Ga$_{3}$AlN$_{4}$ in P-43m, #215, +2% (001) biaxial strain | PBE0@PBE | computed E$_{g}$ (direct) 4.052 eV [experiment: Ga3AlN4 (alloy, P63mc): band gap = 3.95 eV (film, 106 nm, 300 K, spectroscopic ellipsometry)]